First-principles data

- Ta-Cr compound Ta5Cr (P-3m1): HSE06 computed energy band gap 0.00 eV
- WO3 (Pbcm), -0.75% uniaxial strain along [100]: HSE06 computed energy band gap 2.75 eV; vs measured: unstrained WO3 (P21/c): band gap 2.7 eV (indirect)
- IrSiSe (P2_1/c), at the lattice parameters of IrSiTe: B1WC computed energy band gap 1.56 eV
- Ag4C2S5O (P1): HSEsol computed energy band gap 1.43 eV
- Rh2ZnSi2 (P4/mbm): r2SCAN computed energy band gap 0.00 eV
- Sn2GeSi (Cm): WC computed energy band gap 0.00 eV
- ferroelectric lithium niobate, [0001] axis strained uniaxially by +2.4%: DD-r²SCANH computed energy band gap 5.72 eV; vs measured: unstrained LiNbO3 (R3c): band gap 3.88 eV (UV absorption edge)
- MnZn2CoSe4 (P-42m): HSE06 computed energy band gap 1.87 eV
- SrCaAl (P4/nmm), on the lattice of SrCaZn: HSE06 computed energy band gap 0.00 eV
- In3GaP2Sb2 (C2), +2% equibiaxial strain in (100): GW (G₀W₀@r²SCAN) computed energy band gap 0.60 eV
- Mo-Nb-V compound MoNbV4 (F-43m): HSE06 computed energy band gap 0.00 eV
- InHBrI (R3m): rev-vdW-DF2 computed energy band gap 0.00 eV
- BaSr2ZnSi2O8 (P-3m1): vdW-DF3-opt2 computed energy band gap 4.43 eV
- Fe-Co compound Fe2Co (I4/mmm), at 16 GPa: HSE06 computed energy band gap 0.00 eV
- BaSbSi (P-6m2): SCAN computed energy band gap 0.00 eV
- cubic spinel germanium nitride, [111] axis strained uniaxially by -1.5%: MN15 computed energy band gap 5.06 eV